DFT results

[SCAN] orthorhombic Si4Ta2TiV (Pmm2, #25), +4.5% shear strain between [010] and [001]: calculated band gap = 0.00 eV
[DFT (LDA)] rhombohedral CPbSiSn (R3m, #160), +1.5% shear strain between [1-100] and [0001]: density of states within about 0.2 eV of the Fermi level = 0.315 states/eV per atom, mean Fermi velocity = 9.104 10⁵ m/s, energy relative to the unstrained cell = -0.057 meV/atom, shear stress = -0.056 GPa
[DFT (LDA)] trigonal Bi4GeTe7 (P-3m1, #164), at 4 GPa: mean electron effective mass = 0.11 electron masses [experiment: Bi4GeTe7 (P-3m1): electron mass 0.27 m_e (298 K, conductivity mass, strongly degenerate n-type, plasma-edge reflectivity)]
[DFT (r2SCAN)] trigonal AlBIn4N6 (P3m1, #156): mean electron effective mass = 0.09 electron masses
[rev-vdW-DF2] beta′-molybdenum trioxide: calculated smallest direct gap = 1.573 eV [experiment: MoO3 (orthorhombic alpha-MoO3, Pnma): smallest direct gap 3.2 eV (nanostructure, diffuse reflectance spectroscopy)]
[DFT (LDA)] GaVO2Se2 (P-6m2): spin polarisation near the Fermi level = -15.40 %, largest spin moment on one atom = 0.173 μB
[vdW-DF-cx] orthorhombic PbZrO3 (lead zirconate) (Amm2, #38): volume = 14.6 Å³ per atom [experiment: volume 14.36 Å³/atom (diffraction)]
[DFT (PBEsol)] tetragonal As2AuMnSr (I-4m2, #119): net magnetic moment = 0.80 μB per atom
[LDA (VWN)] VSnSe4 (P-3m1), -3.6% biaxial strain in the (0001) plane: calculated band gap = 0.00 eV
[HSE03] tetragonal ordered Zr0.5Ti0.5O2 (P-4m2, #115): calculated smallest direct gap = 3.767 eV [experiment: Zr0.5Ti0.5O2 (alloy, Pbcn): band gap 3.65 eV (diffuse reflectance at room temperature)]
[DFT (PBEsol)] rhombohedral Li8O6Ti (R-3, #148): hole mass (harmonic mean over directions) = 1.161 m_e
[SevenNet-0 (machine-learned potential)] rhombohedral HfO6SiZn2 (R3, #146): shear modulus (Hill average) = 93.90 GPa, Young's modulus (Hill average) = 247.2 GPa, elastic constant C11 = 394.1 GPa, elastic constant C12 = 188.0 GPa, elastic constant C13 = 149.5 GPa, elastic constant C33 = 289.6 GPa
[r2SCAN+rVV10] ScBN2 (Aem2), on the lattice of GaBN2: mean distance to the nearest neighbour = 1.534 Å, mean distance from the Sc site to its 3 nearest neighbours = 2.048 Å
[DFT (LDA)] Pb2ZrTiO6 (P4/mmm) (remark: doubtful): mean electron effective mass = 0.74 electron masses
[SevenNet-0+D3(BJ) (machine-learned potential)] cubic AlLi3SrTe4 (P-43m, #215) (remark: without LO-TO splitting): highest zone-center phonon frequency = 369 cm⁻¹
[GLLB-SC] cubic Cu2O (cuprous oxide) (Pn-3m, #224), +2.4% biaxial strain in the (110) plane, other dimensions held: calculated smallest direct gap = 0.847 eV [experiment: unstrained Cu2O (cuprite, Pn-3m): band gap 2.1 eV]
[DFT (r2SCAN)] tetragonal CoRuSi2 (P4/mmm, #123): density of states within about 0.2 eV of the Fermi level = 0.404 states/eV per atom, mean Fermi velocity = 4.233 10⁵ m/s
[vdW-DF2] orthorhombic AlB3N4 (Pmm2, #25): mean electron effective mass = 1.34 electron masses
[WC] VHfCN (R3m): volume = 10.4 Å³ per atom
[revPBE+D3] hexagonal Rb3Sb (P63/mmc), -4.5% uniaxial strain along [1-100]: energy relative to the unstrained cell = 4.915 meV/atom, uniaxial stress, positive in tension = -0.712 GPa
[DFT (PBEsol)] monoclinic ordered TiGe0.25Si1.75 (C2, #5) (remark: doubtful: the average over energy may be far from the value at the Fermi level itself, and can even change the other way): density of states within about 0.4 eV of the Fermi level = 0.361 states/eV per atom
[optB86b-vdW] monoclinic GeSSe2TeZn3 (Pm, #6): formation energy = -0.47 eV per atom
[SevenNet-l3i5 (machine-learned potential)] trigonal CdCu2O4Sn (P-3m1, #164): bulk modulus = 94 GPa
[MACE-MPA-0 (machine-learned potential)] LaScCO (R3m): shear modulus (Hill average) = 62.36 GPa, Young's modulus (Hill average) = 157.9 GPa, elastic constant C11 = 182.9 GPa, elastic constant C12 = 56.96 GPa, elastic constant C13 = 74.19 GPa, elastic constant C33 = 251.7 GPa